| Compound | Space group | Case | Method | Remark | Result | expt. |
|---|---|---|---|---|---|---|
| Hf2Ta2CN3 | P4mm | on the lattice of Hf2Zr2CN3 | HSE06 | - | average DOS within approximately ±0.2 eV of the Fermi level 0.320 states/eV per atom | - |
| chalcopyrite zinc germanium phosphide | - | under +3.38% shear between [100] and [001] | HISS+SOC | - | theoretical smallest direct gap 2.202 eV | unstrained ZnGeP2 (chalcopyrite, I-42d): smallest direct gap 2.34 eV (298 K, at Gamma) |
| 2H-tungsten diselenide | P6₃/mmc | uniaxially strained by -2% along [0001] | rev-vdW-DF2 | - | volume 20 Å³ per atom | unstrained WSe2 (P63/mmc): volume 20.26 Å³/atom (diffraction) |
| HfSnGe2O8 | Imm2 | - | PET-MAD-S 1.6 (machine-learned potential) | - | modulus of rigidity (Hill average) 108.7 GPa; modulus of elasticity (Hill average) 279.3 GPa; ν (Hill average) 0.285; polycrystalline longitudinal elastic wave velocity v_l 7.049 km s⁻¹; polycrystalline transverse sound velocity 3.864 km s⁻¹; Debye temperature from elastic wave velocities 579.4 K | - |
| PbClI | Pnma | - | r²SCAN+rVV10 | - | volume 30 Å³ per atom | - |
| half-Heusler NbCoSn | - | - | LDA | without LO-TO splitting | maximum zone-center phonon frequency (no LO-TO splitting) 265 cm^-1 | - |
| PdSnTe | F4̄3m | - | SevenNet-l3i5 (machine-learned potential) | without LO-TO splitting | maximum zone-center phonon frequency (no LO-TO splitting) 94 cm^-1 | - |
| Ir₆SiGe | I4̄2m | uniaxially strained by +1.5% along [001] | HSE06 | without LO-TO splitting | maximum zone-center phonon frequency (no LO-TO splitting) 399 cm^-1 | - |
| La₂NiC₂ | I4/mmm | - | HSE06 | - | theoretical bandgap energy 0.0 eV | - |
| YBO₂Se | Cmc2₁ | - | evGW0@r²SCAN | - | theoretical bandgap energy 4.5 eV | band gap 3.45 eV (optical) |
| MgCoSb | F4̄3m | - | LDA | - | formation energy per atom -0.3 eV atom⁻¹ | - |
| V2Co3 | Immm | at 12 GPa | r2SCAN | - | softest optical mode frequency at q = 0 (negative if unstable) 135.6 cm^-1 | - |
| tantalum (Ta) | Im3̄m | uniaxially strained by +1.2% along [111] | WC | - | average DOS within approximately ±0.2 eV of the Fermi level 1.384 states/eV per atom; average Fermi velocity 5.829 10⁵ m/s; polarization-averaged intraband plasma energy 8.857 eV; in-plane Drude plasma frequency 8.864 eV; intraband plasma frequency ω_p (E ∥ c) 8.844 eV; ρ × λ (directional average) 4.207 10⁻¹⁶ Ω m² | unstrained Ta (Im-3m): plasma energy 7.2 eV (295 K, Drude fit), plasma energy 6.2 eV |
| LaMoNAs | P4/nmm | - | r2SCAN | - | volume 18 Å³ per atom | - |
| CsRbSnBrCl₃I₂ | C2 | - | WC | - | theoretical bandgap energy 1.5 eV | - |
| Li₂InAlS₄ | I4̄2m | - | r²SCAN+D3(BJ)-ATM | - | m_h* (harmonic average over directions) 1.358 m_e | - |
| Ti₄ZnCoN₂ | Amm2 | under biaxial strain of +1.2% in the (010) plane | HSE06 | - | theoretical bandgap energy 0.0 eV | - |
| La₂IrCuC | P4/mmm | - | r2SCAN | - | mass per unit volume 8.289 g cm⁻³; mean nearest-neighbour (NN) spacing 2.493 Å; cell length a 5.333 Å; lattice constant c 3.843 Å; mean distance between the iridium site and the 2 closest atoms 1.921 Å | - |
| Ca₆Se₃O₂ | C2/m | under biaxial strain of -0.5% in the (001) plane | r2SCAN | - | distance from Se to its farthest first-shell neighbor 2.914 Å; out-of-plane strain ε_⊥ for the (001) orientation 0.285 % | - |
| BaAsO₃ | Fm3̄m | - | vdW-DF2 | - | theoretical bandgap energy 0.2 eV | - |
| HfNb₂TaC₄ | Pmmm | cell parameters taken from TiNb₂TaC₄ | PBEsol | - | λ_ep 0.614; electron mean free path (EMFP) at room temperature 5.838 nm | - |
| Sr3BeN2O | P4/mmm | - | HSE06 | - | volume 17 Å³ per atom | - |
| Cs₄Cu₃Ag | Pmm2 | under biaxial strain of +2% in the (001) plane | PET-OMat-S (machine-learned potential) | - | volume 41 Å³ per atom | - |
| TiMo₃S₆Te₂ | P3m1 | - | PBEsol | - | average DOS within approximately ±0.4 eV of the Fermi level 0.236 states/eV per atom | - |
| AlSeCl₇ | P1 | at p = 4 GPa | rVV10 | - | softest optical mode frequency at q = 0 (negative if unstable) 63.13 cm^-1 | - |
| SrNi₂Al | R3̄m | - | r2SCAN | - | mass per unit volume 4.887 g cm⁻³; mean nearest-neighbour (NN) spacing 2.547 Å; cell length a 4.152 Å; lattice constant c 15.84 Å; mean distance between the aluminum site and the 6 closest atoms 2.416 Å | - |
| ScNaS₂ | R3̄m | - | PET-MAD-S 1.6+D3(BJ) (machine-learned potential) | - | volume 20 Å³ per atom | - |
| SrCaAu₂Sn₂ | P3̄m1 | - | r2SCAN | - | formation energy per atom -0.8 eV atom⁻¹ | - |
| W₂IrPt | I4/mmm | - | PBEsol | - | electron-phonon resistivity at 300 K 14 μΩ-cm | - |
| SnGeAs2 | I-42d | - | PET-OMat-S (machine-learned potential) | doubtful: it relaxed to a cell whose proportions differ from the given one's by over 8% | C11 89.71 GPa; C12 60.04 GPa; C13 20.08 GPa; C33 28.11 GPa; C44 5.92 GPa; highest Γ-point phonon frequency of the simulation cell 234.6 cm^-1 | - |
| NbMo₃ | Fm3̄m | - | PBEsol+SOC | - | volume 16 Å³ per atom | - |
| In3Ga4SbAs6 | Cm | - | PBEsol | - | Debye temperature from elastic wave velocities 271.5 K | - |